* Ti5WO13 (space group #2): HSE06 hybrid DFT volume per atom 10.5 Å^3/atom
* BaRh2Ge2 (space group #139): DFT (PBEsol) volume per atom 20.4 Å^3/atom
* Zn3As2 (space group P-421m): r2SCAN meta-GGA volume per atom 19.4 Å^3/atom [experimental value: Zn3As2 (Pn-3m): volume = 19.61 Å³/atom (diffraction)]
* WBeC2 (space group #122): r2SCAN meta-GGA volume per atom 11.3 Å^3/atom
* Hf4C3 (space group #65): r2SCAN meta-GGA volume per atom 14.2 Å^3/atom
* LaBiOSe2 (space group #129): r²SCAN+rVV10 volume per atom 24.9 Å^3/atom
* Ca2AgO3 (space group #2): HSE06 hybrid DFT volume per atom 13.8 Å^3/atom
* BaPbLuTaO6 (space group #146): r2SCAN meta-GGA volume per atom 14.7 Å^3/atom
* Ni2Cu4Ga6Al3 (space group #123): r2SCAN meta-GGA volume per atom 14.0 Å^3/atom
* PaNbO5 (space group #57): r2SCAN meta-GGA volume per atom 14.4 Å^3/atom
* GaO (space group I4/mmm): r2SCAN meta-GGA volume per atom 13.6 Å^3/atom
* Li7Mn4As6 (space group #25): r2SCAN meta-GGA volume per atom 18.8 Å^3/atom
* YTc2 (space group #58), spin-restricted: r2SCAN meta-GGA volume per atom 18.5 Å^3/atom [experimental value: YTc2 (P63/mmc): volume = 18.43 Å³/atom (diffraction)]
* Cu3Si (tricopper silicide) (space group #139): DFT (PBEsol) volume per atom 11.5 Å^3/atom
* ordered In0.75Ga0.25P (space group #31): HSE06 hybrid DFT volume per atom 24.2 Å^3/atom
* Ba4SrFeRu2O12 (space group P4): r²SCAN+U volume per atom 14.3 Å^3/atom
* α-calcium silicon nitride: r2SCAN meta-GGA volume per atom 12.0 Å^3/atom [experimental value: volume = 12.11 Å³/atom (150 K, diffraction)]
* Li2Rh (space group #140): r2SCAN meta-GGA volume per atom 16.3 Å^3/atom
* BiHfTi2O8 (space group P-42m): r2SCAN meta-GGA volume per atom 13.4 Å^3/atom
* HfRuIr2Ga2 (space group #164): r²SCAN+rVV10 volume per atom 14.7 Å^3/atom
* CsRbGa2TaO5(AsO4) (space group Pm): r2SCAN meta-GGA volume per atom 16.1 Å^3/atom
* Gd2Si2O7 (space group Fd-3m): r2SCAN meta-GGA volume per atom 10.4 Å^3/atom [experimental value: Gd2Si2O7 (P-1): volume = 12.29 Å³/atom (diffraction)]
* RuPt2P6 (space group #162): r2SCAN meta-GGA volume per atom 16.0 Å^3/atom
* ordered Hf0.5Ti0.5O2 (space group #13): r2SCAN meta-GGA volume per atom 11.1 Å^3/atom